Relaxed structures from a DFT study of interstitial Mn in AlP (F-43m)

They can include metastable forms and reference structures, such as a clean host or a free molecule. Learned potentials proposed many of the starting structures, and made any amorphous part.

A periodic cell (Al27MnP27, charge +3, net moment 4 μB), relaxed in r2SCAN:
55
Lattice="-8.2175 0 8.2175 0 8.2175 8.2175 -8.2175 8.2175 0" pbc="T T T"
Al -0.042 0.048 0.046
Al -2.684 2.687 0.039
Al -5.467 5.47 0.111
Al -2.675 0.05 2.679
Al -5.46 2.74 2.738
Al -0.033 2.687 2.688
Al -8.191 5.471 2.744
Al -2.737 5.457 2.739
Al -5.472 8.192 2.743
P -4.097 4.09 4.102
P -6.83 6.825 4.107
P -9.571 9.569 4.121
Al -5.468 0.122 5.468
Al -8.199 2.738 5.474
Al -2.734 2.739 5.465
Al -10.827 5.468 5.468
Al -5.466 5.459 5.47
Al -0.107 5.472 5.471
Al -8.192 8.193 5.467
Al -2.739 8.194 5.475
Al -5.465 10.83 5.47
P -6.835 4.089 6.838
P -4.102 6.825 6.832
P -9.562 6.847 6.857
P -12.297 9.585 6.857
P -6.848 9.556 6.852
P -9.587 12.296 6.853
Al -5.471 2.739 8.202
Al -8.194 5.461 8.197
Al -2.74 5.472 8.195
Al -10.936 8.213 8.218
Al -5.462 8.192 8.195
Al -8.207 10.94 8.211
P -9.572 4.108 9.576
P -12.296 6.847 9.593
P -6.855 6.849 9.563
P -15.036 9.57 9.582
P -9.574 9.578 9.575
P -4.117 9.569 9.575
P -12.299 12.295 9.566
P -6.85 12.294 9.591
P -9.577 15.025 9.581
Al -5.465 5.471 10.828
Al -8.217 8.213 10.938
Al -10.941 10.937 10.944
P -9.592 6.846 12.298
P -12.301 9.555 12.304
P -6.855 9.587 12.296
P -15.057 12.295 12.315
P -9.563 12.295 12.301
P -12.303 15.054 12.307
Mn -13.685 13.706 13.687
P -9.579 9.571 15.04
P -12.31 12.294 15.062
P -15.064 15.055 15.069

A periodic cell (Al27MnP27, charge +1, net moment 4 μB), relaxed in r2SCAN with forces of up to 0.12 eV/Å left:
55
Lattice="-8.2175 0 8.2175 0 8.2175 8.2175 -8.2175 8.2175 0" pbc="T T T"
Al -0.017 2.708 2.725
Al -2.752 5.457 2.733
Al -5.501 8.198 2.72
P -4.122 4.093 4.099
P -6.858 6.828 4.103
P -9.601 9.574 4.106
Al -8.225 8.201 5.446
Al -2.752 2.726 5.469
Al -5.486 5.458 5.469
Al -2.742 8.204 5.476
Al -5.594 10.851 5.549
Al -8.231 13.682 5.481
Al -10.873 5.572 5.56
P -6.858 4.092 6.835
P -4.116 6.829 6.836
P -12.334 9.574 6.836
P -9.599 12.308 6.838
P -9.543 6.874 6.895
P -6.891 9.524 6.885
Al -5.495 2.71 8.206
Al -8.217 5.428 8.22
Al -10.993 8.2 8.211
Al -5.457 8.191 8.216
Al -2.743 10.931 8.201
Al -8.227 10.961 8.207
Al -10.956 13.68 8.208
Al -5.502 13.687 8.203
Al -8.226 16.416 8.212
P -9.549 9.523 9.542
P -9.603 4.093 9.579
P -12.336 6.828 9.579
P -6.884 6.86 9.552
P -15.079 9.574 9.576
P -4.12 9.577 9.579
P -12.327 12.303 9.586
P -6.859 12.309 9.579
P -9.601 15.053 9.572
Al -10.88 10.845 10.848
Al -5.558 5.534 10.889
Al -2.736 8.205 10.94
Al -5.489 10.942 10.949
Al -8.233 13.688 10.936
Al -8.221 8.19 10.979
P -9.602 6.829 12.319
P -12.34 9.605 12.313
P -6.859 9.577 12.316
P -15.079 12.304 12.325
P -9.636 12.312 12.314
Mn -12.362 12.352 12.293
P -12.323 15.055 12.329
Al -5.499 8.204 13.699
Al -8.236 10.931 13.693
P -12.338 12.313 15.016
P -9.595 9.567 15.06
P -15.083 15.054 15.056

A periodic cell (Al27MnP27, charge -1, net moment 2 μB), relaxed in r2SCAN with forces of up to 0.16 eV/Å left:
55
Lattice="-8.2175 0 8.2175 0 8.2175 8.2175 -8.2175 8.2175 0" pbc="T T T"
Al -0.018 0.013 0.01
Al -2.737 0.012 2.727
Al -2.741 5.482 2.746
Al -5.484 8.209 2.735
P -4.107 4.102 4.112
P -6.852 6.842 4.11
P -9.578 9.594 4.104
Al -5.478 5.472 5.483
Al -13.688 8.211 5.49
Al -8.226 8.208 5.478
Al -2.732 8.206 5.483
Al -10.95 10.945 5.486
Al -5.489 10.911 5.47
Al -8.213 13.694 5.516
P -9.595 6.844 6.847
P -6.849 4.104 6.855
P -4.104 6.842 6.856
P -12.326 9.584 6.854
P -6.852 9.57 6.853
P -9.579 12.315 6.859
Al -10.975 2.774 8.206
Al -8.215 5.483 8.221
Al -10.962 8.208 8.216
Al -5.477 8.206 8.228
Al -13.695 10.945 8.23
Al -8.215 10.94 8.223
Al -10.949 13.685 8.227
Al -5.521 13.717 8.227
P -9.596 4.122 9.584
P -12.333 6.845 9.584
P -6.838 6.84 9.601
P -15.077 9.597 9.605
P -9.582 9.568 9.595
P -4.109 9.603 9.571
P -12.314 12.313 9.596
P -6.855 12.319 9.587
P -9.588 15.063 9.591
Al -8.22 2.769 10.964
Al -8.204 8.204 10.973
Al -10.954 10.938 10.963
Al -5.483 10.946 10.959
Al -13.661 13.691 10.958
Al -8.224 13.688 10.956
P -9.575 6.839 12.339
P -12.324 9.57 12.326
P -6.843 9.58 12.338
P -15.061 12.325 12.324
P -9.592 12.318 12.325
P -12.306 15.12 12.296
Al -8.22 10.947 13.699
Mn -13.7 13.704 13.7
Al -10.952 13.714 13.659
P -12.356 12.343 15.043
P -9.609 9.604 15.071
P -15.1 15.125 15.095

A periodic cell (Al27MnP27, charge -3), relaxed in r2SCAN:
55
Lattice="-8.2175 0 8.2175 0 8.2175 8.2175 -8.2175 8.2175 0" pbc="T T T"
P -4.091 4.092 4.095
P -6.838 6.845 4.096
P -9.576 9.565 4.096
Al -5.466 5.466 5.47
Al -8.206 8.216 5.487
Al -10.932 10.929 5.478
P -6.842 4.094 6.844
P -9.588 6.826 6.825
P -4.094 6.847 6.842
P -12.325 9.562 6.83
P -6.819 9.607 6.823
P -9.559 12.324 6.831
Al -8.222 5.467 8.224
Al -10.951 8.192 8.201
Al -5.479 8.22 8.215
Al -13.678 10.929 8.221
Al -8.198 10.946 8.204
Al -10.94 13.668 8.215
Al -8.19 16.383 8.194
P -9.573 4.061 9.579
P -12.324 6.826 9.565
P -6.825 6.829 9.588
P -15.062 9.564 9.574
P -9.575 9.571 9.577
P -4.082 9.565 9.584
P -12.326 12.325 9.593
P -6.825 12.321 9.564
P -9.573 15.042 9.579
Al -10.927 5.467 10.933
Al -13.666 8.216 10.942
Al -5.472 10.925 10.937
Al -8.208 13.665 10.944
Al -8.198 8.193 10.956
Al -16.394 10.943 10.977
Al -10.949 10.946 10.95
Al -13.679 13.681 11.015
Al -10.954 16.382 10.968
P -9.562 6.827 12.331
P -12.331 9.608 12.33
P -6.828 9.562 12.329
P -15.098 12.329 12.271
P -9.595 12.326 12.326
P -12.307 15.104 12.291
Al -10.941 8.22 13.67
Al -8.22 10.93 13.679
Al -13.686 11.048 13.684
Al -16.353 13.68 13.698
Mn -13.687 13.655 13.698
Al -11.02 13.684 13.679
Al -13.686 16.359 13.692
P -9.571 9.565 15.065
P -12.278 12.321 15.092
P -15.074 15.098 15.079
Al -10.972 10.948 16.397
Al -13.689 13.677 16.358

A periodic cell (Al27MnP27, charge -3, net moment 4 μB), relaxed in r2SCAN:
55
Lattice="-8.2175 0 8.2175 0 8.2175 8.2175 -8.2175 8.2175 0" pbc="T T T"
Al -5.468 8.223 2.755
Al -8.204 10.964 2.765
P -4.108 4.11 4.112
P -6.849 6.854 4.105
P -9.588 9.588 4.107
Al -10.91 5.51 5.524
Al -5.484 5.482 5.48
Al -8.219 8.211 5.464
Al -10.95 10.941 5.486
Al -5.53 10.901 5.52
Al -8.21 13.675 5.471
P -6.844 4.103 6.845
P -4.102 6.849 6.852
P -9.568 6.865 6.87
P -12.333 9.584 6.854
P -6.87 9.564 6.869
P -9.588 12.329 6.854
Al -8.216 5.445 8.222
Al -10.967 8.21 8.223
Al -5.464 8.212 8.22
Al -0.002 8.215 8.218
Al -13.68 10.963 8.239
Al -8.216 10.959 8.221
Al -10.957 13.68 8.238
Al -5.478 13.683 8.204
P -9.591 4.102 9.593
P -12.332 6.849 9.587
P -6.862 6.865 9.571
P -15.066 9.593 9.59
P -9.561 9.564 9.571
P -4.099 9.585 9.586
P -12.314 12.334 9.608
P -6.846 12.33 9.587
P -9.582 15.074 9.591
Al -5.521 5.51 10.919
Al -10.903 10.899 10.92
Al -10.95 5.481 10.962
Al -8.214 8.21 10.979
Al -5.483 10.942 10.957
Al -8.225 13.679 10.969
Al -10.965 16.413 10.977
P -9.586 6.853 12.335
P -12.331 9.613 12.323
P -6.846 9.588 12.334
P -15.052 12.339 12.333
P -9.6 12.341 12.319
Mn -12.328 12.351 12.325
P -12.327 15.048 12.33
Al -10.971 8.223 13.681
Al -8.231 10.966 13.676
Al -13.685 16.413 13.686
P -12.343 12.34 15.048
P -9.594 9.595 15.062
P -15.074 15.072 15.064
Al -10.974 10.967 16.418

A periodic cell (Al27MnP27, charge -2, net moment 1 μB), relaxed in r2SCAN:
55
Lattice="-8.2175 0 8.2175 0 8.2175 8.2175 -8.2175 8.2175 0" pbc="T T T"
Al -5.481 5.501 0.02
Al -2.731 5.47 2.743
Al -8.214 10.947 2.751
P -4.108 4.099 4.115
P -6.848 6.853 4.112
P -9.592 9.576 4.111
Al -10.951 5.499 5.481
Al -5.478 5.474 5.484
Al -8.212 8.228 5.49
Al -10.956 10.934 5.489
P -12.336 9.563 6.841
P -6.842 9.62 6.837
P -9.588 12.323 6.847
P -6.848 4.098 6.853
P -9.578 6.858 6.857
P -4.109 6.855 6.851
Al -8.223 5.469 8.226
Al -10.959 8.215 8.22
Al -5.491 8.23 8.21
Al -13.693 10.929 8.222
Al -8.215 10.963 8.222
Al -2.76 10.955 8.204
Al -10.951 13.688 8.223
Al -8.228 16.419 8.215
P -9.594 4.092 9.586
P -12.317 6.859 9.607
P -6.853 6.856 9.579
P -15.075 9.574 9.587
P -9.583 9.59 9.594
P -4.112 9.58 9.588
P -12.327 12.317 9.581
P -6.842 12.322 9.599
P -9.589 15.06 9.592
Al -5.48 5.475 10.945
Al -13.69 8.23 10.965
Al -8.211 8.213 10.969
Al -5.482 10.933 10.967
Al -10.955 10.961 10.962
Al -8.221 13.688 10.958
Al -10.961 16.417 10.959
P -9.592 6.855 12.33
P -12.34 9.62 12.335
P -6.832 9.561 12.348
P -15.114 12.345 12.275
P -9.584 12.326 12.335
P -12.301 15.084 12.285
Al -10.966 8.23 13.686
Al -8.216 10.935 13.694
Al -13.703 11.025 13.693
Al -16.431 13.696 13.698
Mn -13.699 13.686 13.702
Al -13.689 16.354 13.708
P -9.597 9.586 15.065
P -12.3 12.356 15.094
P -15.104 15.088 15.11

A periodic cell (Al27MnP27, net moment 3 μB), relaxed in r2SCAN with forces of up to 0.16 eV/Å left:
55
Lattice="-8.2175 0 8.2175 0 8.2175 8.2175 -8.2175 8.2175 0" pbc="T T T"
Al -5.521 5.503 0.039
Al -2.719 0.048 2.718
Al -2.745 5.476 2.747
Al -5.482 8.205 2.743
P -4.111 4.102 4.111
P -6.85 6.842 4.111
P -9.567 9.607 4.116
Al -10.924 5.505 5.442
Al -5.479 5.469 5.482
Al -0.037 5.5 5.519
Al -8.218 8.207 5.478
Al -2.739 8.205 5.486
Al -10.964 10.946 5.486
Al -5.484 10.869 5.478
P -12.332 9.567 6.844
P -6.849 4.103 6.851
P -9.589 6.847 6.85
P -4.109 6.841 6.853
P -6.86 9.566 6.865
P -9.595 12.314 6.86
Al -8.24 0.047 8.24
Al -10.966 2.756 8.218
Al -8.214 5.476 8.215
Al -10.962 8.207 8.217
Al -5.477 8.202 8.224
Al -13.69 10.946 8.213
Al -8.222 10.946 8.225
Al -10.954 13.691 8.228
P -9.591 4.121 9.587
P -12.327 6.846 9.59
P -6.852 6.844 9.592
P -15.058 9.604 9.607
P -9.588 9.576 9.591
P -4.12 9.605 9.572
P -12.32 12.312 9.588
P -6.858 12.314 9.595
P -9.587 15.076 9.589
Al -5.439 5.501 10.928
Al -8.216 2.758 10.956
Al -8.213 8.208 10.966
Al -10.953 10.947 10.959
Al -5.487 10.945 10.969
Al -8.223 13.693 10.955
P -9.588 6.847 12.328
P -12.315 9.567 12.318
P -6.843 9.566 12.339
P -9.584 12.316 12.323
P -12.279 15.106 12.276
P -15.045 12.332 12.354
Al -8.211 10.947 13.694
Mn -13.694 13.691 13.702
Al -13.693 16.4 13.7
P -12.356 12.338 15.038
P -9.609 9.607 15.062
P -15.117 15.102 15.116

A periodic cell (Al27MnP27, charge +2, net moment 5 μB), relaxed in r2SCAN:
55
Lattice="-8.2175 0 8.2175 0 8.2175 8.2175 -8.2175 8.2175 0" pbc="T T T"
Al -0.034 0.03 0.037
Al -2.679 2.674 0.042
Al -5.46 5.465 0.107
Al -2.683 0.031 2.687
Al -5.46 2.734 2.739
Al -0.037 2.675 2.684
Al -8.197 5.466 2.74
Al -2.737 5.455 2.742
Al -5.472 8.191 2.746
P -4.097 4.095 4.101
P -6.834 6.827 4.103
P -9.574 9.571 4.119
Al -5.468 0.107 5.469
Al -8.197 2.735 5.477
Al -2.734 2.734 5.465
Al -10.831 5.464 5.476
Al -5.464 5.459 5.467
Al -0.103 5.467 5.464
Al -8.192 8.191 5.464
Al -2.743 8.191 5.477
Al -5.465 10.832 5.47
P -6.831 4.098 6.836
P -4.1 6.826 6.838
P -9.586 12.301 6.85
P -9.56 6.854 6.857
P -12.298 9.591 6.856
P -6.851 9.565 6.853
Al -5.473 2.733 8.202
Al -8.194 5.456 8.196
Al -2.735 5.466 8.2
Al -10.938 8.211 8.217
Al -5.46 8.192 8.194
Al -8.209 10.941 8.213
P -9.574 4.114 9.578
P -12.296 6.854 9.596
P -6.855 6.855 9.559
P -15.037 9.571 9.582
P -9.573 9.579 9.575
P -4.115 9.571 9.578
P -12.303 12.302 9.566
P -6.847 12.301 9.591
P -9.576 15.036 9.58
Al -5.473 5.466 10.832
Al -8.213 8.211 10.939
Al -10.938 10.939 10.94
P -9.593 6.856 12.299
P -12.298 9.565 12.302
P -6.855 9.593 12.299
P -15.068 12.298 12.304
P -9.565 12.3 12.306
P -12.304 15.063 12.307
Mn -13.686 13.688 13.688
P -9.577 9.572 15.038
P -12.298 12.297 15.073
P -15.064 15.065 15.068

A periodic cell (Al27MnP27, charge +1, net moment 4 μB), relaxed in r2SCAN with forces of up to 0.11 eV/Å left:
55
Lattice="-8.2175 0 8.2175 0 8.2175 8.2175 -8.2175 8.2175 0" pbc="T T T"
Al -2.802 2.784 0.048
Al -5.491 5.472 0.027
Al -8.265 8.24 0.102
Al -5.476 2.779 2.71
Al -2.8 5.457 2.718
Al -0.032 2.732 2.751
Al -5.509 8.22 2.756
P -4.14 4.118 4.127
P -6.879 6.857 4.115
P -9.618 9.591 4.116
Al -2.766 2.735 5.481
Al -5.514 5.492 5.485
Al -13.626 8.235 5.467
Al -8.249 8.22 5.483
Al -2.816 8.248 5.476
Al -5.512 10.956 5.49
Al -8.252 13.599 5.483
P -6.881 4.117 6.847
P -9.617 6.857 6.854
P -4.141 6.861 6.853
P -12.346 9.606 6.871
P -6.883 9.594 6.851
P -9.634 12.318 6.867
Al -5.51 2.754 8.221
Al -8.247 5.488 8.215
Al -2.775 5.487 8.221
Al -10.978 8.22 8.221
Al -5.516 8.224 8.217
Al -8.244 10.957 8.218
P -9.603 4.123 9.602
P -12.356 6.868 9.593
P -6.88 6.857 9.59
P -15.075 9.606 9.605
P -9.631 9.613 9.585
P -4.139 9.582 9.595
P -12.361 12.343 9.586
P -6.888 12.339 9.588
P -9.628 15.058 9.604
Al -8.258 8.249 10.906
Al -5.513 5.483 10.957
Al -2.764 8.22 10.969
Al -10.997 10.972 10.956
Al -8.245 13.704 10.969
P -9.617 6.82 12.329
P -12.363 9.61 12.324
P -6.833 9.61 12.322
P -15.085 12.318 12.319
P -9.632 12.343 12.317
P -12.344 15.052 12.32
Mn -8.242 8.216 13.705
Al -8.274 11.008 13.683
Al -10.979 13.702 13.707
P -9.631 9.614 15.123
P -12.362 12.34 15.067
P -15.098 15.077 15.065

A periodic cell (Al64MnP64, charge +1, net moment 4 μB), relaxed in r2SCAN:
129
Lattice="-10.9567 0 10.9567 0 10.9567 10.9567 -10.9567 10.9567 0" pbc="T T T"
Al -5.477 5.477 0.006
Al -8.217 8.215 0.005
Al -10.954 10.952 0.003
Al -5.477 2.746 2.74
Al -8.216 5.479 2.741
Al -2.747 5.477 2.74
Al -10.953 8.215 2.741
Al -5.48 8.216 2.741
Al -13.684 10.955 2.74
Al -8.217 10.95 2.741
Al -10.959 13.682 2.739
P -4.109 4.109 4.111
P -6.847 6.848 4.11
P -9.586 9.584 4.11
P -12.325 12.324 4.111
Al -5.475 0.01 5.482
Al -8.217 2.744 5.479
Al -2.739 2.738 5.477
Al -10.952 5.476 5.48
Al -5.479 5.478 5.479
Al -0.01 5.473 5.483
Al -13.68 8.213 5.487
Al -8.217 8.215 5.478
Al -2.747 8.218 5.482
Al -10.952 10.953 5.477
Al -5.478 10.952 5.48
Al -8.212 13.681 5.487
P -6.846 4.108 6.848
P -9.586 6.848 6.85
P -4.109 6.847 6.849
P -12.322 9.589 6.849
P -6.848 9.586 6.848
P -9.586 12.323 6.85
P -12.331 15.063 6.85
P -15.063 12.331 6.851
Al -5.481 2.737 8.218
Al -13.695 5.473 8.22
Al -8.218 5.475 8.21
Al -2.739 5.479 8.218
Al -16.426 8.212 8.235
Al -10.957 8.215 8.21
Al -5.477 8.218 8.211
Al -19.173 10.955 8.229
Al -13.697 10.953 8.217
Al -8.212 10.958 8.21
Al -10.953 13.697 8.215
Al -8.213 16.426 8.234
Al -10.958 19.173 8.23
P -9.579 4.106 9.588
P -6.847 6.846 9.585
P -12.327 6.855 9.587
P -15.064 9.589 9.593
P -9.6 9.603 9.58
P -4.103 9.579 9.585
P -17.803 12.323 9.59
P -12.335 12.336 9.579
P -6.852 12.331 9.585
P -15.063 15.063 9.583
P -9.588 15.064 9.592
P -12.326 17.803 9.589
Al -10.991 5.44 10.922
Al -5.474 5.471 10.947
Al -8.229 8.236 10.899
Al -10.968 10.967 10.947
Al -5.435 10.994 10.92
Al -13.704 8.215 10.958
Al -16.436 10.953 10.963
Al -19.175 13.682 10.955
Al -13.698 13.696 10.961
Al -8.214 13.704 10.957
Al -10.954 16.435 10.961
Al -13.685 19.173 10.957
P -12.327 4.106 12.335
P -15.064 6.849 12.328
P -9.588 6.804 12.324
P -17.804 9.585 12.329
P -12.334 9.602 12.316
P -6.796 9.596 12.316
P -20.542 12.323 12.328
P -15.064 12.324 12.33
P -9.602 12.334 12.313
P -4.103 12.328 12.336
P -17.784 15.044 12.312
P -12.323 15.063 12.327
P -6.848 15.065 12.329
P -15.045 17.78 12.312
P -9.586 17.804 12.328
P -12.324 20.542 12.329
Al -11.011 8.238 13.685
Mn -8.209 8.211 13.704
Al -13.704 10.958 13.703
Al -8.24 11.002 13.678
Al -16.428 13.681 13.703
Al -10.957 13.703 13.701
Al -19.179 16.318 13.693
Al -13.681 16.424 13.702
Al -16.321 19.186 13.68
P -12.328 6.849 15.067
P -15.066 9.586 15.066
P -9.6 9.599 15.12
P -17.804 12.322 15.068
P -12.33 12.332 15.064
P -6.85 12.325 15.062
P -20.559 15.043 15.087
P -15.067 15.067 15.065
P -9.585 15.065 15.066
P -17.805 17.804 15.063
P -12.322 17.802 15.069
P -15.048 20.557 15.088
Al -13.698 13.699 16.445
Al -10.995 10.995 16.482
Al -16.409 16.414 16.464
Al -19.191 19.188 16.546
P -12.33 9.58 17.812
P -15.068 12.326 17.805
P -9.578 12.33 17.813
P -17.808 15.067 17.806
P -12.325 15.068 17.807
P -20.558 17.782 17.824
P -15.062 17.81 17.808
P -17.782 20.556 17.823
Al -13.697 10.962 19.176
Al -16.427 13.698 19.175
Al -10.962 13.695 19.177
P -12.323 12.324 20.549
P -15.065 15.068 20.547
P -17.803 17.803 20.549
P -20.542 20.542 20.546
Al -13.695 13.695 21.91

A periodic cell (Al64MnP64, net moment 3 μB), relaxed in r2SCAN with forces of up to 0.13 eV/Å left:
129
Lattice="-10.9567 0 10.9567 0 10.9567 10.9567 -10.9567 10.9567 0" pbc="T T T"
Al -0.027 0.045 0.027
Al -5.466 5.48 0.015
Al -8.251 8.248 0.054
Al -2.739 0.013 2.739
Al -5.478 2.752 2.734
Al -8.225 5.477 2.747
Al -10.964 8.225 2.739
Al -5.483 8.223 2.746
Al -8.224 10.957 2.742
P -4.108 4.121 4.107
P -6.85 6.848 4.11
P -9.589 9.588 4.109
P -12.323 12.339 4.112
Al -5.451 0.045 5.451
Al -8.223 2.735 5.487
Al -2.733 2.754 5.477
Al -5.482 5.478 5.483
Al -13.696 8.225 5.472
Al -8.22 8.218 5.479
Al -2.747 8.222 5.482
Al -10.959 10.957 5.476
Al -5.482 10.96 5.481
Al -8.22 13.69 5.474
P -6.85 4.106 6.849
P -9.588 6.847 6.848
P -12.326 9.588 6.846
P -6.849 9.587 6.849
P -9.588 12.326 6.847
P -4.11 6.848 6.85
P -15.055 12.343 6.851
P -12.319 15.081 6.852
Al -10.949 2.735 8.214
Al -5.486 2.735 8.222
Al -13.69 5.477 8.211
Al -8.218 5.476 8.218
Al -16.382 8.249 8.185
Al -10.956 8.218 8.216
Al -5.479 8.217 8.221
Al -0.055 8.246 8.249
Al -13.693 10.957 8.211
Al -8.218 10.955 8.218
Al -2.742 10.956 8.224
Al -10.962 13.691 8.215
Al -5.474 13.691 8.22
Al -8.221 16.338 8.216
Al -13.703 16.432 8.225
P -9.586 4.106 9.587
P -12.326 6.849 9.586
P -6.848 6.847 9.588
P -15.059 9.598 9.592
P -9.587 9.587 9.588
P -4.11 9.588 9.59
P -17.811 12.31 9.582
P -12.328 12.326 9.584
P -6.847 12.326 9.589
P -9.604 15.046 9.604
P -15.07 15.062 9.591
P -12.339 17.797 9.601
Al -8.213 2.735 10.95
Al -13.702 2.753 10.957
Al -10.953 5.478 10.953
Al -13.69 8.223 10.953
Al -8.216 8.217 10.957
Al -2.74 8.224 10.965
Al -16.44 10.956 10.952
Al -10.955 10.96 10.954
Al -5.476 10.957 10.96
Al -13.698 13.693 10.958
Al -8.216 13.69 10.963
Al -16.431 16.438 10.961
Al -10.963 16.432 10.963
P -12.329 4.121 12.327
P -9.586 6.847 12.326
P -15.066 6.866 12.327
P -17.801 9.597 12.333
P -12.323 9.592 12.323
P -6.846 9.588 12.327
P -20.54 12.343 12.336
P -15.066 12.323 12.326
P -9.585 12.325 12.329
P -4.112 12.34 12.323
P -17.801 15.063 12.322
P -12.329 15.062 12.329
P -6.854 15.079 12.321
P -15.063 17.809 12.332
P -9.601 17.797 12.337
P -12.331 20.558 12.33
Al -10.959 2.754 13.702
Al -13.697 5.487 13.695
Al -10.953 8.223 13.69
Al -5.472 8.224 13.697
Al -13.696 10.956 13.697
Al -8.212 10.956 13.695
Al -16.434 13.693 13.695
Al -10.958 13.693 13.699
Al -19.167 16.433 13.69
Al -13.696 16.433 13.697
P -12.328 6.865 15.064
P -15.07 9.592 15.069
P -9.592 9.595 15.06
P -17.808 12.325 15.064
P -12.326 12.323 15.067
P -6.852 12.342 15.056
P -20.539 15.079 15.072
P -15.064 15.063 15.064
P -9.591 15.062 15.071
P -17.793 17.797 15.056
P -12.33 17.81 15.062
P -15.061 20.558 15.061
Al -10.97 5.481 16.42
Al -8.185 8.248 16.386
Al -10.952 10.956 16.441
Al -13.694 13.693 16.436
Al -16.43 16.432 16.43
Al -10.961 16.438 16.432
P -17.747 20.573 17.745
P -12.334 9.596 17.8
P -15.064 12.325 17.808
P -9.582 12.309 17.812
P -17.789 15.047 17.789
P -12.322 15.063 17.802
P -20.535 17.799 17.818
P -15.055 17.798 17.791
Mn -19.171 19.17 19.178
Al -19.172 21.88 19.174
P -12.336 12.342 20.54
P -15.073 15.08 20.539
P -17.817 17.8 20.532
P -20.603 20.57 20.601

A periodic cell (Al64MnP64, charge +2, net moment 5 μB), relaxed in r2SCAN:
129
Lattice="-10.9567 0 10.9567 0 10.9567 10.9567 -10.9567 10.9567 0" pbc="T T T"
Al -2.738 2.737 0.007
Al -0.051 0.052 0.05
Al -5.427 5.428 0.053
Al -8.216 8.219 0.12
Al -2.74 0.006 2.74
Al -5.473 2.738 2.742
Al -0.007 2.738 2.739
Al -2.74 5.471 2.741
Al -8.212 5.476 2.759
Al -10.96 8.224 2.76
Al -5.474 8.214 2.76
Al -8.221 10.962 2.76
P -4.109 4.11 4.11
P -6.848 6.851 4.116
P -9.586 9.59 4.116
P -12.328 12.327 4.109
Al -5.429 0.052 5.429
Al -0.053 5.429 5.427
Al -2.741 2.738 5.473
Al -8.215 2.761 5.474
Al -10.955 5.484 5.482
Al -5.479 5.479 5.48
Al -13.677 8.224 5.476
Al -8.218 8.219 5.487
Al -2.76 8.215 5.474
Al -10.957 10.957 5.48
Al -5.482 10.956 5.481
Al -8.225 13.679 5.475
P -6.85 4.117 6.849
P -9.588 6.851 6.849
P -4.116 6.851 6.848
P -6.849 9.591 6.848
P -9.588 12.323 6.849
P -12.322 9.589 6.851
P -15.065 12.331 6.86
P -12.332 15.064 6.856
Al -8.219 0.124 8.218
Al -10.962 2.761 8.221
Al -5.475 2.761 8.215
Al -13.678 5.476 8.225
Al -8.219 5.487 8.219
Al -2.759 5.476 8.212
Al -16.316 8.219 8.22
Al -10.95 8.219 8.219
Al -5.487 8.219 8.217
Al -0.121 8.22 8.216
Al -13.677 10.963 8.215
Al -8.219 10.951 8.219
Al -2.76 10.963 8.22
Al -10.962 13.679 8.212
Al -5.475 13.679 8.224
Al -8.218 16.319 8.218
P -9.588 4.116 9.587
P -12.322 6.851 9.588
P -6.849 6.851 9.587
P -15.045 9.604 9.604
P -9.589 9.591 9.589
P -4.115 9.59 9.585
P -12.328 12.332 9.593
P -6.849 12.323 9.587
P -17.789 12.35 9.604
P -9.601 15.046 9.601
P -15.065 15.069 9.592
P -12.349 17.793 9.601
Al -8.22 8.219 10.95
Al -8.222 2.761 10.962
Al -10.958 5.479 10.958
Al -5.482 5.484 10.954
Al -13.677 8.214 10.963
Al -2.76 8.224 10.96
Al -16.429 10.964 10.964
Al -10.956 10.957 10.955
Al -5.479 10.957 10.957
Al -13.696 13.7 10.96
Al -8.212 13.678 10.962
Al -10.96 16.433 10.96
P -12.328 4.109 12.327
P -15.062 6.859 12.332
P -9.589 6.851 12.321
P -17.789 9.605 12.349
P -12.33 9.596 12.328
P -6.851 9.59 12.32
P -20.534 12.331 12.329
P -15.067 12.331 12.326
P -9.594 12.332 12.327
P -4.109 12.327 12.327
P -17.801 15.069 12.328
P -12.325 15.073 12.324
P -6.856 15.063 12.332
P -15.066 17.803 12.328
P -9.601 17.793 12.349
P -12.329 20.536 12.329
Al -8.225 5.476 13.677
Al -10.963 8.215 13.676
Al -5.476 8.224 13.676
Al -13.697 10.963 13.696
Al -8.216 10.963 13.676
Al -16.433 13.7 13.697
Al -10.961 13.7 13.695
Al -13.697 16.435 13.696
P -9.605 9.605 15.044
P -17.792 17.793 15.044
P -12.331 6.86 15.062
P -15.065 9.595 15.064
P -17.801 12.332 15.066
P -12.328 12.332 15.066
P -6.861 12.331 15.064
P -20.537 15.064 15.062
P -15.069 15.073 15.068
P -9.593 15.069 15.064
P -12.329 17.803 15.065
P -15.064 20.536 15.063
Al -8.22 8.22 16.315
Al -10.965 10.966 16.428
Al -13.698 13.7 16.433
Al -16.433 16.433 16.433
P -12.349 9.605 17.788
P -15.067 12.332 17.799
P -9.605 12.35 17.788
P -17.792 15.046 17.792
P -12.329 15.07 17.8
P -20.558 17.794 17.791
P -15.045 17.793 17.792
P -17.795 20.558 17.794
Mn -19.175 19.176 19.174
P -12.329 12.33 20.533
P -15.062 15.063 20.538
P -17.791 17.793 20.559
P -20.556 20.558 20.555
